Simulation summary

When Zr3Cd2B4 (P-3m1) is calculated with r²SCAN, the theoretical band gap is 0.00 eV.
When Ta3InN6 (Amm2) (treated as non-magnetic) is calculated with r²SCAN, the theoretical band gap is 0.35 eV.
When ZnGaSi2P4 (P21/m) is calculated with r²SCAN+rVV10, the theoretical band gap is 0.00 eV.
We ran HSE on LiCoPO4 (lithium cobalt phosphate) (Cc) and found that its theoretical band gap is 5.27 eV. In experiments on LiCoPO4 (Pnma), the optical gap is 4.6 eV (powder, main absorption edge in diffuse reflectance).
We ran HSE on RuPdYO5 (P21/c) and found that its theoretical band gap is 1.64 eV.
When Li3YCo2Zr2N6 (Cm) is calculated with HSE, the theoretical band gap is 1.72 eV.
When IrTaO5 (Pmma) is calculated with r²SCAN+rVV10, the theoretical band gap is 0.00 eV.
We ran HSE on CuNbO3 (C2/m) and found that its theoretical band gap is 2.24 eV. As measured, it has a band gap of 2.0 eV.
We ran HSE on Fe6Ca5O14 (R-3) and found that its theoretical band gap is 3.44 eV.
When TaAuSe (P4/nmm) is calculated with r²SCAN+rVV10, the theoretical band gap is 0.00 eV.
We ran GW (G0W0 from HSE06) on ordered CdTe0.875Se0.125 (F-43m) and found that its theoretical band gap is 1.76 eV.
We ran r²SCAN on GeSi2O2 (P42/mnm) and found that its theoretical band gap is 1.76 eV.